Computed values

DFT-HSE06 run on RbCaI3 (Cmcm) finished: calculated min. direct gap = 4.78 eV
DFT-PBE run on Sc6IrSb2 (P-62m) finished: V/N = 22.5 Å3/atom
DFT-HSE06 run on YNbO4 (yttrium niobate) (P2/c) finished: V/N = 12.2 Å3/atom [experiment: YNbO4 (C2/c): volume = 12.36 Å³/atom (diffraction)]
DFT-r2SCAN run on LaCuSn (P6_3/mmc) finished: r2SCAN electron-phonon resistivity at room temperature in the lowest-resistivity direction = 25.18 μΩ·cm, resistivity anisotropy ρ_max/ρ_min (r2SCAN) = 3.88, r2SCAN electron-phonon resistivity at 77 K in the Ziman approximation = 6.52 μΩ·cm, r2SCAN phonon-limited TCR at room temperature = 0.35 % per K, electron transport lifetime τtr at room temperature (Drude model, r2SCAN) = 36.2 fs, r2SCAN plasma frequency = 2.01 eV
r²SCAN+D4 run on tetragonal SiS2 (I-42d) finished: V/N = 21.8 Å3/atom [experiment: volume = 21.34 Å³/atom (diffraction)]
DFT-r2SCAN run on NaSn2P2(01-12) (R-3m) finished: surface energy per unit area = 0.55 J/m²
DFT-HSE06 run on BiF5 (bismuth pentafluoride) (I4/m) finished: calculated min. direct gap = 4.72 eV, calculated E_gap with SO coupling = 4.73 eV, crystallographic density Dx = 4.60 g/cc, decomposition energy ΔEd (compound minus competing phases) = -109 meV atom⁻¹ [experiment: density = 5.55 g/cm³ (298 K)]
DFT-r2SCAN run on BaCaNb4O8 (P2/c) finished: heat of formation = -2.87 eV/atom